DFT results

La3Ga2 (I4/mmm), -1.5% biaxial strain in the (001) plane | HSEsol (remark: doubtful: it relaxed to a cell whose proportions differ from the given one's by over 8%) | DOS near EF (about ±0.2 eV) 0.813 states/eV per atom | strain-induced change in total energy -4.782 meV atom⁻¹ | mean in-plane stress σ∥ (positive = tensile) 0.374 GPa
Pt1 Rh1 Ru1 V1 (Pmmm) | HSE06 | DOS near EF (about ±0.2 eV) 0.363 states/eV per atom | average electron speed at the Fermi level 6.571 10⁵ m/s
Al1 Ti1 Zr2 (P4/mmm) | WC | DOS near EF (about ±0.2 eV) 1.054 states/eV per atom | average electron speed at the Fermi level 3.344 10⁵ m/s
A15 V3Au, under biaxial strain of +1.6% in the (110) plane | HSE06 | DOS near EF (about ±0.2 eV) 0.778 states/eV per atom | strain-induced change in total energy 8.434 meV atom⁻¹ | mean in-plane stress σ∥ (positive = tensile) 5.912 GPa
Ag3 Pt1 (Pm-3m) | rMS-RPBEl (remark: doubtful) | DOS near EF (about ±0.2 eV) 0.297 states/eV per atom
Cd1 Cu3 Y2 (P4mm) | PBEsol | DOS near EF (about ±0.2 eV) 0.337 states/eV per atom | shear modulus (VRH average) 30.86 GPa | modulus of elasticity (Hill average) 82.57 GPa | stiffness matrix element C11 114.8 GPa | stiffness matrix element C12 59.58 GPa | stiffness matrix element C13 77.33 GPa
L21 TiCo2Al, under biaxial strain of +2.4% in the (001) plane | BLYP | DOS near EF (about ±0.2 eV) 0.470 states/eV per atom | average electron speed at the Fermi level 2.792 10⁵ m/s | spin polarisation in the vicinity of the Fermi level 80.36 % | max. atomic spin moment ms 0.619 μ_B | strain-induced change in total energy 11.35 meV atom⁻¹ | mean in-plane stress σ∥ (positive = tensile) 5.732 GPa; vs experimental value: unstrained TiCo2Al (Fm-3m): ordered moment 0.35 μB (for Co)
Al4 Ru1 Y5 (P4/mmm) | rev-vdW-DF2 | DOS near EF (about ±0.2 eV) 0.379 states/eV per atom
L10 CoPt, ε_[001] = +2%, uniaxial | PBEsol | DOS near EF (about ±0.2 eV) 1.062 states/eV per atom | average electron speed at the Fermi level 4.045 10⁵ m/s | spin polarisation in the vicinity of the Fermi level -61.73 % | max. atomic spin moment ms 1.874 μ_B | strain-induced change in total energy 3.814 meV atom⁻¹ | uniaxial stress (tension positive) 4.715 GPa; vs experimental value: CoPt (P4/mmm): ordered moment 1.7 μB (for Co, on a powder)
Ba1 Cu1 Sn1 (P4/nmm) | PBEsol | DOS near EF (about ±0.2 eV) 0.625 states/eV per atom | shear modulus (VRH average) 15.18 GPa | modulus of elasticity (Hill average) 39.76 GPa | stiffness matrix element C11 81.80 GPa | stiffness matrix element C12 19.19 GPa | stiffness matrix element C13 18.79 GPa
N5 Ta2 Ti3 (P-6m2), in the Ta2W3N5 lattice | r²SCAN (remark: doubtful: two programs disagree under PBEsol) | DOS near EF (about ±0.2 eV) 0.276 states/eV per atom
Ti2HfMo2 (R-3m), on the lattice of Ti2TaMo2 | MS0 | DOS near EF (about ±0.2 eV) 1.132 states/eV per atom
HfZr2VN4 (Pmmm) | PBEsol | DOS near EF (about ±0.2 eV) 0.448 states/eV per atom | spin polarisation in the vicinity of the Fermi level 19.22 % | max. atomic spin moment ms 1.011 μ_B
Heusler MnPd2In, at p = 5 GPa | PBEsol | DOS near EF (about ±0.2 eV) 0.470 states/eV per atom | average electron speed at the Fermi level 6.859 10⁵ m/s | spin polarisation in the vicinity of the Fermi level -22.60 % | max. atomic spin moment ms 3.801 μ_B; vs experimental value: MnPd2In (Fm-3m) at ambient pressure: ordered moment 4.3 μB (powder, for Mn, neutron diffraction)
Nb1 Ni2 Si2 (I4/mmm) | LDA (VWN) | DOS near EF (about ±0.2 eV) 0.588 states/eV per atom
Si1 Ta3 (I4/mmm), in the Zr3Si lattice | N12 | DOS near EF (about ±0.2 eV) 1.358 states/eV per atom | average electron speed at the Fermi level 2.233 10⁵ m/s
Ga2AlPN2 (P3m1) | PBEsol | DOS near EF (about ±0.2 eV) 0.075 states/eV per atom | shear modulus (VRH average) 63.31 GPa | modulus of elasticity (Hill average) 163.2 GPa | stiffness matrix element C11 213.7 GPa | stiffness matrix element C12 82.82 GPa | stiffness matrix element C13 70.88 GPa
Ag1 In1 Pt1 Sc1 (F-43m) | BEEF-vdW | DOS near EF (about ±0.2 eV) 0.563 states/eV per atom | average electron speed at the Fermi level 5.379 10⁵ m/s
TiNbAu (P4/nmm) | HSE06 | DOS near EF (about ±0.2 eV) 0.693 states/eV per atom
Hf2 Rh1 Zn1 (P4/mmm) | rMGGAC | DOS near EF (about ±0.2 eV) 0.564 states/eV per atom | average electron speed at the Fermi level 4.420 10⁵ m/s
CuHf2Sb3 (P-4m2) | HSE06 | DOS near EF (about ±0.2 eV) 0.326 states/eV per atom
Ge2 Hf1 Pd1 (P4/mmm) | LDA | DOS near EF (about ±0.2 eV) 0.525 states/eV per atom | average electron speed at the Fermi level 5.654 10⁵ m/s
Ag1 Ir1 La2 (P4/mmm) | r²SCAN | DOS near EF (about ±0.2 eV) 0.698 states/eV per atom | average electron speed at the Fermi level 5.826 10⁵ m/s
C1 Ge3 Si6 (R3m) | r²SCAN+SOC | DOS near EF (about ±0.2 eV) 0.046 states/eV per atom
SrLaInSn (F-43m) | r²SCAN | DOS near EF (about ±0.2 eV) 0.604 states/eV per atom | average electron speed at the Fermi level 6.090 10⁵ m/s | Drude plasma energy ħω_p averaged over directions 4.581 eV | direction-averaged ρλ 15.36 10⁻¹⁶ Ω m²
Co2 Ge2 In1 (P-3m1) | HSEsol | DOS near EF (about ±0.2 eV) 0.234 states/eV per atom
L12 TiPd3 (Pm-3m), under biaxial strain of -0.75% in the (111) plane | PBEsol (remark: doubtful: the average over energy may be far from the value at the Fermi level itself, and can even change the other way) | DOS near EF (about ±0.2 eV) 0.539 states/eV per atom
Cu3 Ir4 (R3), at p = 20 GPa | r²SCAN | DOS near EF (about ±0.2 eV) 0.846 states/eV per atom
N4 Y1 Zr3 (Cmmm) | PBEsol | DOS near EF (about ±0.2 eV) 0.271 states/eV per atom
Cd1 Pd7 (Fm-3m) | HISS+SOC | DOS near EF (about ±0.2 eV) 0.991 states/eV per atom
La1 O2 (I4/mmm), in the LaN2 lattice | OFR2 | DOS near EF (about ±0.2 eV) 0.264 states/eV per atom | average electron speed at the Fermi level 7.631 10⁵ m/s
CdCu (P-6m2), on the lattice of AuCu | r²SCAN | DOS near EF (about ±0.2 eV) 0.286 states/eV per atom | average electron speed at the Fermi level 12.25 10⁵ m/s